First-principles data

| Compound | Symmetry | Case | Functional | Remark | Result | expt. |
|---|---|---|---|---|---|---|
| γ-Ge3N4 | Fd-3m | - | HSE06 | - | theoretical least direct gap 3.52 eV | - |
| α-FeP4 | P21/c | - | OFR2 | - | lattice constant a 4.611 Å; lattice constant b 13.634 Å; lattice constant c 6.983 Å; cell angle β 101.54 degrees | - |
| orthorhombic PbBr2 | - | on the r2SCAN+rVV10 structure | an optimally tuned hybrid with spin-orbit coupling | - | theoretical least direct gap 4.15 eV | optical gap 3.97 eV (8 K, polarized reflectance) |
| rhombohedral Bi2Se3 | - | - | BLYP | it relaxed far from the starting structure | lattice constant a 4.293 Å; lattice constant c 45.512 Å | a = 4.14, c = 28.701 Å (rhombohedral, 300 K, hexagonal setting, powder XRD) |
| ferroelectric Sn2P2S6 | - | - | revPBE+D3 | - | theoretical band gap 1.45 eV | - |
| B2 TlCl | - | - | MS2 | - | bulk modulus 29 GPa | bulk modulus 23.5 GPa |
| CuHo2BaO5 | Pnma | - | PBE0 | in its own antiferromagnetic order; 4f moments left out | magnetic moment 0.00 μB per atom | - |
| PdAg2O2 | Immm | - | SCAN | - | volume 13.6 Å³ per atom | volume 13.56 Å³/atom (diffraction) |
| orthorhombic PbCsBr3 | - | - | LDA | it relaxed far from the starting structure | elastic constant C33 17.4 GPa; elastic constant C44 6.1 GPa; elastic constant C66 7.8 GPa | - |
| C40 CrSi2 | P6_222 | - | rVV10 | - | volume 12.0 Å³ per atom | volume 12.02 Å³/atom (diffraction) |
| NbI5 | P-1 | - | HSE06 | - | theoretical band gap 1.69 eV | NbI5 (phase not stated): band gap 1.0 eV |
| hcp Tm | P6_3/mmc | - | OFR2 | - | lattice constant a 3.525 Å; lattice constant c 5.461 Å | a = 3.54, c = 5.56 Å (hcp, 298 K) |
| chalcopyrite GaCuSe2 | I-42d | - | vdW-DF3-opt2 | - | theoretical band gap 0.00 eV | band gap 1.65 eV (chalcopyrite) |
| Nb2K3AsSe11 | Cc | - | r2SCANh | - | theoretical band gap 2.02 eV | - |
| ZnEr2BaO5 | Pnma | - | HSE06+D3 | - | static dielectric constant 17.1 | static permittivity 16.3 (ceramic, at 9.9 GHz) |
| PbCl2-type ThS2 | Pnma | - | r2SCANh | - | lattice constant a 7.283 Å; lattice constant b 4.307 Å; lattice constant c 8.637 Å | a = 7.267, b = 4.273, c = 8.615 Å (diffraction, on the paper's own axes) |
| zircon-type LuPO4 | I4_1/amd | - | LAK | - | bulk modulus 170 GPa | bulk modulus 169.3 GPa (Hill average of elastic constants measured by Brillouin scattering) |
| AgPdI3O9 | P-1 | - | r2SCAN, corrected for spin-orbit coupling | - | theoretical band gap 1.81 eV | - |
| GaGd4SbS9 | Aea2 | - | GGA-PBE | - | lattice constant a 13.639 Å; lattice constant b 13.989 Å; lattice constant c 14.315 Å | a = 13.573, b = 13.896, c = 14.098 Å (293 K, diffraction, on the paper's own axes) |
| orthorhombic I | Cmce | on the r2SCAN+rVV10 structure | G0W0@r2SCAN | - | theoretical band gap 1.93 eV | band gap 1.25 eV |
| D022 Al3Nb | - | - | r²SCAN | - | formation energy -0.48 eV per atom | - |
| calcite-type VBO3 | R-3c | - | revTPSS | - | magnetic moment 0.40 μB per atom | saturation moment per atom 0.362 μB (single crystal, static magnetisation) |
| bixbyite In2O3 | Ia-3 | - | r2SCAN0 | of the electrons alone, at long wavelengths | refractive index 1.95; birefringence 0.000 | refractive index 2.08 (cubic, Tl2O3 type, at 589.3 nm) |
| double perovskite NbYSr2O6 | - | - | LDA | - | static dielectric constant 29.1 | static permittivity 32 (ceramic, microwave frequency) |
| benitoite (TiBaSi3O9) | - | - | optB86b-vdW | - | formation energy -3.08 eV per atom | - |
| rutile TiO2 | P4_2/mnm | - | RPBE | - | electronic permittivity 7.81 | electronic permittivity 7 (rutile) |
| La2O2(SO4) | C2/c | - | r2SCAN0 | - | theoretical band gap 7.93 eV | band gap 5.3 eV (monoclinic) |
| hcp Y | P6_3/mmc | - | revTPSS | - | spin moment of Y 0.00 μB | - |
| hexagonal CrH | P63/mmc | - | r2SCANh | - | isotropic shear modulus 78.8 GPa; isotropic Young's modulus 188 GPa; isotropic Poisson's ratio 0.191; elastic constant C11 221 GPa; elastic constant C12 52.5 GPa; elastic constant C13 49.1 GPa | - |
| B1 TiC | - | - | optB88-vdW | - | elastic constant C33 521 GPa; elastic constant C44 170 GPa; elastic constant C66 170 GPa | C44 175 GPa (cubic, single crystal, 298 K) |
| Si | - | on the r2SCAN structure | HISS | - | theoretical least direct gap 3.70 eV | smallest direct gap 3.3 eV (approximate direct optical transition threshold) |
| Mo | - | - | r²SCAN | - | bulk modulus 274 GPa | bulk modulus 272 GPa |